{"formula": "PbSi6C7", "sg": "R3m, No. 160", "xc": "DFT-PBEsol", "volume [Å³/atom]": 11}
{"formula": "Al2Au2Th", "sg": "P4/nmm, No. 129", "case": "biaxially strained by -1.5% in the (110) plane", "xc": "DFT-PBEsol", "volume [Å³/atom]": 19}
{"formula": "Al2CaSi2", "sg": "P-3m1, No. 164", "xc": "PET-OMat-S (machine-learned potential)", "volume [Å³/atom]": 21, "measured": "volume 21.11 Å³/atom (diffraction)"}
{"formula": "zincblende gallium nitride", "sg": "F-43m, No. 216", "case": "+1.5% [111] uniaxial strain", "xc": "GFN1-xTB (tight binding)", "volume [Å³/atom]": 13, "measured": "unstrained GaN (P63mc): volume 11.52 Å³/atom (diffraction)"}
{"formula": "Zr3SiO8", "sg": "Amm2", "xc": "SevenNet-l3i5 (machine-learned potential)", "volume [Å³/atom]": 11}
{"formula": "SnCuAg2", "sg": "Fm-3m, No. 225", "xc": "PET-OMat-S (machine-learned potential)", "volume [Å³/atom]": 18}
{"formula": "InYTeSe", "sg": "R3m, No. 160", "xc": "SevenNet-l3i5 (machine-learned potential)", "volume [Å³/atom]": 33}
{"formula": "ordered In0.5Ga0.5", "sg": "Aem2, No. 39", "xc": "DFT-PBE", "volume [Å³/atom]": 25}
{"formula": "Ta2LiKO6", "sg": "R3, No. 146", "xc": "SevenNet-0+D3(BJ) (machine-learned potential)", "volume [Å³/atom]": 12}
{"formula": "InCuH2O2", "sg": "C2", "case": "at 8 GPa", "xc": "PET-OMat-S (machine-learned potential)", "volume [Å³/atom]": 10}
{"formula": "fcc Ir", "sg": "Fm-3m", "xc": "DFT (LDA)", "volume [Å³/atom]": 14, "measured": "volume 14.15 Å³/atom (diffraction)"}
{"formula": "SnZnAu2S4", "sg": "I-4, No. 82", "xc": "SevenNet-0 (machine-learned potential)", "volume [Å³/atom]": 24}